## wurtzite AlAs in P63mc
r²SCAN results
V/N: 22.9 Å^3/atom
expt.: AlAs (F-43m): volume 22.67 Å³/atom (diffraction)

## Hf2ZrCN2 in P3m1, No. 156, +3% [11-20] uniaxial strain
rev-vdW-DF2 results
D(E) averaged from about 0.2 eV below to about 0.2 eV above EF: 0.258 states/eV per atom
E_strain: 13.29 meV per atom
uniaxial tensile stress (negative in compression): 11.64 GPa

## K2YBiS4 in P2/m, No. 10, +0.75% [100] uniaxial strain
GGA-PBEsol results
E_strain: 0.328 meV per atom
uniaxial tensile stress (negative in compression): 0.545 GPa

## AgCdSn in I4mm, No. 107
r²SCAN+SOC results
V/N: 21.9 Å^3/atom